DFT results

According to SevenNet-0 (machine-learned potential), Y₄La₄Ba (space group I4/mmm, tetragonal) has a bulk modulus of 27 GPa.

According to GGA-PBEsol, InGa4N2As3 (space group R3m) (-1.2% uniaxial strain along [11-20]) has a mean transverse strain of 0.349 %.

According to HSE, RbMg4Sb3 (space group P4/mmm) (-1% uniaxial strain along [001]) has a lattice constant a of 4.719 Å, a lattice constant c of 11.20 Å, a density of 3.648 g/cm³, a mean distance to the nearest neighbour of 2.988 Å, a shortest distance from Sb to its first shell of neighbours of 2.817 Å and a longest distance from Sb to its first shell of neighbours of 2.979 Å.

At the B1WC level, SnFeBiSrO₆ (space group R3, rhombohedral) (on the lattice of SrBiFeTiO6) shows a largest spin moment on one atom of 4.137 μB.

According to HSE, W2FePt9 (space group P4/mmm) has a density of states within about 0.4 eV of the Fermi level of 0.534 states/eV per atom, a spin polarisation near the Fermi level of -71.30 % and a largest spin moment on one atom of 3.707 μB.

At the HISS level, BiGd₄SbC₄ (space group P4/mmm, tetragonal) shows a computed band gap of 0.0 eV.

According to GGA-PBEsol, Ga₅NP₂As₂ (space group R3m, rhombohedral) (on the lattice of Al5NP2As2) has a density of states within about 0.2 eV of the Fermi level of 0.068 states/eV per atom.

At the rVV10 level, C₆Br₄O₆Ru₂ (space group C2/m, monoclinic) (at 8 GPa) shows a volume of 15 Å³/atom.

According to PET-OMat-S (machine-learned potential), GdCoAl4 (space group Cmcm) has a lowest optical phonon at the zone centre (negative if imaginary) of 96.27 cm⁻¹.

According to PET-MAD-S 1.6 (machine-learned potential), YSc2Ga3N6 (space group Cm) (remark: without LO-TO splitting) has a highest zone-center phonon frequency of 699 cm-1.

As measured, C6H6B2F2O4 (P-1) has a volume of 9.34 Å³/atom (100 K, diffraction). At the HSE06+D3 level, C6H6B2F2O4 (space group P-1) shows a volume of 9 Å³/atom.

According to rev-vdW-DF2, MnSTe (space group P-6m2, hexagonal) (remark: not the ground state; doubtful: it relaxed to a cell whose proportions differ from the given one's by over 8%) has a computed band gap of 0.0 eV.

At the HSE06+D3(BJ) level, C₁₁H₁₅CuCl₂N₂O₂ (space group P1, triclinic) (on the lattice of C11H15AuCl2N2O2) shows a computed smallest direct gap of 1.551 eV and a hole mass (harmonic mean over directions) of 4.033 m_e.

According to r²SCAN, stannite InMn₂CuSe₄ (-0.5% uniaxial strain along [110]) (remark: doubtful) has a hole mass (harmonic mean over directions) of 1.258 m_e.

At the MACE-MPA-0+D3(BJ) (machine-learned potential) level, ordered AlAs₀.₇₅Sb₀.₂₅ (space group I2₁2₁2₁, orthorhombic) shows a bulk modulus of 80 GPa.

According to HSE, Ga₅N₃As₂ (space group C2, monoclinic) (remark: doubtful: it includes the strain energy of another functional's geometry) has a formation energy of -0.3 eV/atom.

At the GGA-PBEsol level, Sn₂Ir₂SeS (space group Pc, monoclinic) (-1.2% biaxial strain in the (010) plane) shows a mean electron effective mass of 2.16 m_e.

At the HSE level, Li₂Na₂AgRb₃Te₄ (space group Fmm2, orthorhombic) shows a computed band gap of 1.7 eV.

According to rev-vdW-DF2, Mn2CrSe4 (space group P-42m) (remark: doubtful: the run may have ended in a false, metastable or unconverged electronic or spin state) has a density of 4.733 g/cm³, a mean distance to the nearest neighbour of 2.355 Å, a lattice constant a of 5.532 Å, a lattice constant c of 5.476 Å and a mean distance from the Mn site to its 4 nearest neighbours of 2.434 Å.

In experiments on Zr2Si (I4/mcm), the volume is 19.29 Å³/atom (diffraction). At the PET-MAD-S 1.6 (machine-learned potential) level, Zr₂Si (space group P-62m, hexagonal) shows a volume of 20 Å³/atom.

According to MN15, C₁₄H₁₆Cu₂N₈S₄ (space group P-1, triclinic) (at 2 GPa) has a largest spin moment on one atom of 0.496 μB.

At the r²SCAN level, RuSnSr₂O₆ (space group C2/m, monoclinic) shows a volume of 13 Å³/atom.

According to HSE, MoVTe4 (space group P-3m1) (-1% biaxial strain in the (0001) plane) has a net magnetic moment of 0.2 μB/atom.

At the LDA level, Ge₂Sn₂S₃Te (space group Cm, monoclinic) (remark: doubtful: it includes the strain energy of another functional's geometry) shows a formation energy of -0.4 eV/atom.

According to PET-OMat-S (machine-learned potential), ordered MnAl₁.₅Ga₁.₅ (space group P2/m, monoclinic) has a bulk modulus of 107 GPa.

At the PET-OMAD-S (machine-learned potential) level, Al5BNP3As2 (space group Pm) shows a lowest optical phonon at the zone centre (negative if imaginary) of 68.71 cm⁻¹.

According to PET-OMat-S (machine-learned potential), ZnCuO₂ (space group P3m1, trigonal) (+2% uniaxial strain along [1-100]) has an energy relative to the unstrained cell of 1.555 meV/atom and a uniaxial stress, positive in tension of 1.958 GPa.

At the HSE level, Ni₃Mo (space group P6₃/mmc, hexagonal) shows a density of states within about 0.2 eV of the Fermi level of 0.626 states/eV per atom, a shear modulus (Hill average) of 95.78 GPa, a Young's modulus (Hill average) of 254.7 GPa, an energy relative to the Pmmn structure of 80.03 meV/atom, a Poisson's ratio (Hill average) of 0.329 and a longitudinal speed of sound in a polycrystal of 6.186 km/s.

At the HSE06+D3(BJ) level, C₄F₁₂O₅Sb₂ (space group C2/c, monoclinic) (at 2 GPa) shows a computed band gap of 6.2 eV.

According to r²SCAN, PbCoIrO₆ (space group P-31m, trigonal) has a formation energy of -1.0 eV/atom.

At the BEEF-vdW level, La3CeCu2O8 (space group Amm2) (at 2 GPa) (remark: doubtful: the average over energy may be far from the value at the Fermi level itself, and can even change the other way) shows a density of states within about 0.4 eV of the Fermi level of 0.765 states/eV per atom.

According to OFR2, ZnIrCrTi (space group F-43m, cubic) (spins up-up-down-down) has a net magnetic moment of 0.0 μB/atom.